Simulation summary

| Crystal | Symmetry | Case | Theory | Remark | Result | measured |
|---|---|---|---|---|---|---|
| MnRhTe | F-43m, #216 | - | r²SCAN | - | Debye temperature from elastic constants 236.3 K | - |
| RbAg<sub>3</sub>Se<sub>2</sub> | P-3m1, #164 | - | r2SCAN50 | - | calculated band gap E<sub>g</sub> 4.8 eV | - |
| V<sub>4</sub>AuC<sub>2</sub>S | P-6m2, #187 | - | GGA-PBEsol | - | C<sub>33</sub> 339.6 GPa; C<sub>44</sub> 99.56 GPa; ν<sub>H</sub> 0.295; polycrystalline P-wave velocity 6.550 km s⁻¹; transverse elastic wave velocity in the polycrystal 3.533 km s⁻¹; Debye temperature from elastic constants 520.0 K | - |
| wurtzite CdS | - | +0.5% [1-100] uniaxial strain | rSCAN | - | calculated band gap E<sub>g</sub> 1.6 eV | unstrained CdS (greenockite, P63mc): band gap = 2.4 eV |
| AlN | Fm-3m | -1.2% biaxial strain in the (001) plane | WC | - | cell volume per atom 8 Å^3/atom | unstrained AlN (P63mc): volume = 10.43 Å³/atom (diffraction) |
| GaAl4AsSb4 | R3m | - | PET-MAD-S 1.6 (machine-learned potential) | - | bulk modulus 52 GPa | - |
| RbC | Immm, #71 | - | GGA-PBEsol | - | ΔH<sub>f</sub> 0.3 eV atom⁻¹ | - |
| SrLaAg<sub>2</sub>Si<sub>2</sub> | P-3m1, #164 | - | GGA-PBEsol | - | lowest ω<sub>opt</sub>(Γ) (< 0 if imaginary) 82.53 1/cm | - |
| Zr<sub>2</sub>V<sub>2</sub>CN<sub>3</sub> | Cmmm, #65 | - | r2SCAN+rVV10 | - | cell volume per atom 11 Å^3/atom | - |
| AgGaS<sub>2</sub> | P3m1, #156 | - | LDA | - | ΔH<sub>f</sub> -0.5 eV atom⁻¹ | AgGaS2 (I-42d): formation enthalpy = -302.8 kJ/mol (298 K, EMF) |
| Y3Sc3AuSi2 | P-62m | - | PET-MAD-S 1.6 (machine-learned potential) | - | ΔH<sub>f</sub> -0.7 eV atom⁻¹ | - |
| Na2PbSnCl6 | R3 | -2% uniaxial strain along [0001] | GGA-PBEsol | - | E(ε) − E(0) 0.448 meV atom⁻¹; uniaxial stress σ (positive in tension) -0.254 GPa | - |
| BaCaP2As2 | P-1 | - | HSE06 | doubtful: it includes the strain energy of another functional's geometry | ΔH<sub>f</sub> -0.7 eV atom⁻¹ | - |
| L12 CrNi<sub>3</sub> | - | +1% [001] uniaxial strain | MEAM (force field) | without LO-TO splitting | highest-frequency Γ mode without LO–TO splitting 276 1/cm | - |
| La<sub>4</sub>Au<sub>2</sub>O | I4/mmm, #139 | - | HSE06 | - | bulk modulus 70 GPa | - |
| KSmSe<sub>2</sub> | R-3m, #166 | - | optB86b-vdW+U | - | net spin moment 1.3 Bohr magnetons per atom | - |
| Heusler ScCu2In | Fm-3m | - | r²SCAN | - | electronic DOS in a window of about ±0.2 eV centered on the Fermi energy 0.350 states/eV per atom; average band velocity magnitude at E<sub>F</sub> 6.241 10⁵ m/s | - |
| W2IrRu | P4/mmm | - | PET-OMAD-S (machine-learned potential) | - | Voigt–Reuss–Hill shear modulus 144.1 GPa; modulus of elasticity (Hill average) 376.2 GPa; C<sub>11</sub> 591.3 GPa; C<sub>12</sub> 124.6 GPa; C<sub>13</sub> 246.7 GPa; C<sub>33</sub> 488.2 GPa | - |
| GeSe<sub>2</sub> | I-42d, #122 | ε<sub>biax</sub> = +3% in the (110) plane, all other strains zero | r²SCAN | - | low-frequency dielectric constant 9 | - |
| TaCo2Ga | Fm-3m | - | HSE06 | without LO-TO splitting | highest-frequency Γ mode without LO–TO splitting 237 1/cm | - |
| CaRhSiN | P4/nmm, #129 | - | r²SCAN | - | electronic DOS in a window of about ±0.2 eV centered on the Fermi energy 0.139 states/eV per atom | - |
| BaAu2P4 | Fddd | -1% biaxial strain in the (010) plane | HSE06 | - | cell volume per atom 23 Å^3/atom | unstrained BaAu2P4 (Fddd): volume = 22.54 Å³/atom (293 K, diffraction) |
| MnIrCoPb | F-43m, #216 | at p = 12 GPa | HSE06 | - | cell volume per atom 15 Å^3/atom | - |
| hcp Cd | P6<sub>3</sub>/mmc, #194 | - | optPBE-vdW | - | electronic DOS in a window of about ±0.2 eV centered on the Fermi energy 0.348 states/eV per atom; orientationally averaged unscreened plasma frequency 8.100 eV; bare in-plane plasma frequency ω<sub>p</sub>,ab 8.127 eV; ħω_p,c 8.046 eV; product of resistivity and electron mean free path, averaged over directions 10.48 10⁻¹⁶ Ω m²; ρ<sub>0λ</sub> within the basal plane 10.06 10⁻¹⁶ Ω m² | - |
| Sc2InAuO6 | P-1 | - | SOGGA11 | doubtful | orientationally averaged effective hole mass (harmonic average) 3.478 mₑ | - |
| HfZr<sub>2</sub>Ti<sub>3</sub>Al<sub>6</sub> | C2/m, #12 | - | GGA-PBEsol | - | electronic DOS in a window of about ±0.4 eV centered on the Fermi energy 0.809 states/eV per atom; Voigt–Reuss–Hill shear modulus 64.17 GPa; modulus of elasticity (Hill average) 162.4 GPa; max. Γ phonon freq. (computed cell) 316.7 1/cm; mixing enthalpy with respect to P4/mmm HfTiAl<sub>2</sub> and P4/mmm ZrTiAl<sub>2</sub> 0.110 meV atom⁻¹; ν<sub>H</sub> 0.266 | - |
| MgSiS<sub>3</sub> | R-3, #148 | - | r2SCAN+D3(BJ)-ATM | - | lowest ω<sub>opt</sub>(Γ) (< 0 if imaginary) 161.6 1/cm; average electronic part of the relative permittivity 6.498; n<sub>avg</sub> (long-wavelength limit, mean over directions) 2.549; birefringence Δn (n<sub>e</sub> − n<sub>o</sub>) -0.108 | - |
| Ca<sub>3</sub>SnTe<sub>4</sub> | Pm-3m, #221 | - | LDA | - | bulk modulus 45 GPa | - |
| Ba<sub>3</sub>SeO<sub>6</sub> | R-3, #148 | - | rev-vdW-DF2 | doubtful: it includes the strain energy of another functional's geometry | ΔH<sub>f</sub> -2.3 eV atom⁻¹ | - |
| TaRuCo | P6<sub>3</sub>/mmc, #194 | at p = 3 GPa | r²SCAN | - | volumetric strain -1.048 % | - |
| Rh<sub>2</sub>CoNi | C2/m, #12 | - | SevenNet-l3i5 (machine-learned potential) | - | lowest ω<sub>opt</sub>(Γ) (< 0 if imaginary) 80.28 1/cm | - |
| ordered PbSe<sub>0.5</sub>S<sub>0.25</sub>Te<sub>0.25</sub> | Cm, #8 | -1% [001] uniaxial strain | GFN1-xTB (tight binding) | - | lowest ω<sub>opt</sub>(Γ) (< 0 if imaginary) 26.92 1/cm | - |